[RS-DDH] ZnMg2BN3 in P63/mmc, substitutional As impurity at the N site (AsN) (5-fold site), 4.17% As substitution: calculated largest energy gap near the Fermi level = 1.709 eV, calculated energy gap between occupied and unoccupied states = 1.709 eV
[DFT-PBEsol] orthorhombic lanthanum orthotantalate, substitutional Se impurity at the O site (SeO) (site 4 of 4), 6.25% Se substitution: calculated largest energy gap near the Fermi level = 2.307 eV, calculated energy gap between occupied and unoccupied states = 2.307 eV
[DD-RSH-CAM+SOC] tetradymite-type Bi2Te2Se: calculated largest energy gap near the Fermi level = 0.418 eV, calculated energy gap between occupied and unoccupied states = 0.418 eV [experiment: band gap = 0.3 eV]
[DSH] alpha-PbO2-type SnO2 in Pbcn, Au substituting for Sn, 25% Au: calculated largest energy gap near the Fermi level = 2.711 eV, calculated energy gap between occupied and unoccupied states = 2.711 eV, cell spin magnetic moment = 1 μ_B, highest spin moment of any atom = 0.394 μ_B [experiment: SnO2 (Pbcn): band gap = 3.74 eV (film, optical transmission)]
[DFT-r2SCAN] InSc7N8 in Pmmm, neutral antisite In on the Sc sublattice (InSc) (site 1 of 4), simulation box of 32 atoms: calculated largest energy gap near the Fermi level = 0.882 eV, calculated energy gap between occupied and unoccupied states = 0.882 eV
[DFT-HSE06] Al2CuLiSe4 in I-42m, substitutional Cd impurity at the Al site (CdAl), 1 out of 8: calculated largest energy gap near the Fermi level = 2.419 eV, calculated energy gap between occupied and unoccupied states = 0.000 eV
[HISS] cubic rubidium hexafluorotitanate(IV), substitutional Cl impurity at the F site (ClF), 1 out of 24: calculated largest energy gap near the Fermi level = 6.167 eV, calculated energy gap between occupied and unoccupied states = 6.167 eV
[PBE0] Ga2Te5 (digallium pentatelluride) in I4/m, substitutional Pd impurity at the Te site (PdTe) (4-fold site), 1 out of 20: calculated largest energy gap near the Fermi level = 2.179 eV, calculated energy gap between occupied and unoccupied states = 2.179 eV [experiment: Ga2Te5 (I4/m): smallest direct gap = 1.36 eV (film, optical absorption corrected for scattering)]
[DFT-HSE06] WYN3 in Pm: calculated largest energy gap near the Fermi level = 1.917 eV, calculated energy gap between occupied and unoccupied states = 1.917 eV
[DFT-HSE06] SnPb5S5Te in P3m1, neutral Li in an interstitial position (Li_i), simulation box of 36 atoms: calculated largest energy gap near the Fermi level = 0.444 eV, calculated energy gap between occupied and unoccupied states = 0.000 eV
[optB86b-vdW] BiSb5Te9 in P3m1, substitutional Cd impurity at the Bi site (CdBi), 1 out of 4: calculated largest energy gap near the Fermi level = 0.299 eV, calculated energy gap between occupied and unoccupied states = 0.000 eV
[HSEsol] Zn2Mg2Se3Te in Cm, substitutional S impurity at the Se site (SSe) (next to 1 Mg and 3 Zn), 1 out of 12: calculated largest energy gap near the Fermi level = 2.279 eV, calculated energy gap between occupied and unoccupied states = 2.279 eV